hexagonal BFe4Gd (P6/mmm, No. 191) | r2SCAN | largest atomic moment 7.35 μB | magnetisation 0.20 T | size of the spin polarisation at Fermi level 19 % | lead of parallel spins over the best other order -89 meV per magnetic atom
orthorhombic MnMoO6Te (P21212, No. 18) | r2SCAN+U+rVV10 | largest atomic moment 4.20 μB | magnetisation 0.00 T | lead of parallel spins over the best other order -10 meV per magnetic atom
ThCr2Si2-type Co2LaP2 (I4/mmm, No. 139) | r2SCAN (remark: the magnetic order is undecided) | largest atomic moment 0.70 μB | magnetisation 0.20 T | size of the spin polarisation at Fermi level 21 % | lead of parallel spins over the best other order -1 meV per magnetic atom [expt.: ordered moment 0.44 μB (tetragonal ThCr2Si2-type, for Co, neutron powder diffraction), saturation moment per atom 0.16 μB]
orthorhombic CaMoO3 (Pnma, No. 62) | r2SCAN+U | largest atomic moment 1.05 μB | lead of parallel spins over the best other order -39 meV per magnetic atom